DFT-r2SCAN predicts that intermetallic LaRh₃ (space group P6₃/mmc, hexagonal) has a volume of 18.1 Å³ per atom. Experiment gives LaRh3 (R-3m) a volume of 18.06 Å³/atom (diffraction).
DFT-r2SCAN gives SrPd4Au8 (space group I4/mmm) an energy of formation of -0.28 eV per atom.
DFT-r2SCAN predicts that Ga2 Ge1 O5 (space group Cmcm, orthorhombic) has a mean electron mass of 0.29 electron masses.
DFT-r2SCAN predicts that intermetallic Mg₅Hg₃ (space group P6₃/mcm, hexagonal) has a shear modulus of 27 GPa and a Young's modulus of 67 GPa.
DD-RSH-CAM, as a correction to r2SCAN+rVV10 predicts that a (101) slab of calcium gallium nitride Ca₃Ga₂N₄ (space group C2/c, monoclinic) (against: water) has an ionisation energy by DD-RSH-CAM of 3.77 eV and an electron affinity by DD-RSH-CAM of 0.18 eV.
DFT-r2SCAN gives the thulium silver sulfide TmAgS₂ (space group I4₁md, tetragonal) (remark: 4f moments left out) a net moment of 0.00 μB per atom.
DFT-r2SCAN gives Heusler Ni₂ZrIn (space group Fm-3m, cubic) a volume of 15.4 Å³ per atom.
DFT-r2SCAN predicts that the (112) intermetallic UPt surface (space group Cmcm, orthorhombic) has a surface energy of 1.33 J/m².
r2SCAN+rVV10 gives Sc3CuO (space group R-3c) a density of 4.51 g/cm³, an energy above competing phases of -65 meV/atom, a cohesive energy of 5.43 eV/atom and a states at Fermi level of 0.15 per eV per atom.
the study of a defect (r2SCAN+rVV10, against HSE06's band edges) gives the Beᵢ defect in mercury zinc sulfide Hg₃ZnS₄ (space group P-43m, cubic) a defect's formation energy in mid-gap, under the growth that favours it of 0.79 eV and an interstitial's formation energy in mid-gap, from its element of -1.20 eV.
r2SCAN+D4 predicts that Al1 Ge1 Se1 (space group R-3m, rhombohedral) has a barrier to sliding of 1.22 meV/Å² and a barrier to sliding, at the harder gap if there are two of 1.22 meV/Å².
DFT-r2SCAN predicts that the zinc ruthenium oxide Zn₁₅RuO₁₆ (space group P1, triclinic) has an energy of formation of -1.50 eV per atom.
DFT-r2SCAN predicts that the silver cadmium indium sulfide AgCdInS₃ (space group Cc, monoclinic) has an energy of formation of -0.65 eV per atom.
DFT-r2SCAN gives Mn2FeIr (space group F-43m) a net moment of 0.74 μB per atom.
DFT-r2SCAN predicts that As1 Ho5 S4 (space group Immm, orthorhombic) has an energy of formation of -2.18 eV per atom.
r2SCAN+rVV10 predicts that the tantalum tungsten sulfide TaWS₄ (space group Pmmn, orthorhombic) has a barrier to sliding of 1.65 meV/Å² and a barrier to sliding, at the harder gap if there are two of 1.65 meV/Å².
DFT-r2SCAN gives intermetallic BaPt₂Ga₃ (space group Cmcm, orthorhombic) a bulk modulus of 102 GPa.
DFT-r2SCAN gives La1 Ni1 O6 Ru1 Sr1 (space group Pc, monoclinic) a net moment of 0.00 μB per atom.
r2SCAN+rVV10 predicts that the calcium gadolinium oxide Ca₂GdO₃ (space group Immm, orthorhombic) has an energy of formation of -3.16 eV per atom.
DFT-HSE06 predicts that Ca1 O6 Rb2 Se2 (space group R-3m, rhombohedral) has a net moment of 0.00 μB per atom.
DFT-r2SCAN gives the aluminum germanide AlGe (space group P-1, triclinic) a net moment of 0.00 μB per atom.
DFT-r2SCAN predicts that a (010) slab of cesium neodymium zinc telluride CsNdZnTe₃ (space group Cmcm, orthorhombic) has a surface energy of 0.20 J/m².
DFT-r2SCAN predicts that the Pᵢ defect in scandium zirconium nitride ScZr₃N₄ (space group Pm-3m, cubic) (remark: with one N atom pushed out of its site) has a binding energy of one added P atom of -5.59 eV and a volume that one added P atom takes up of 21.6 Å³.
DFT-r2SCAN predicts that a (112) slab of dysprosium manganese silicide DyMn₂Si₂ (space group I4/mmm, tetragonal) has a work function of 4.00 eV.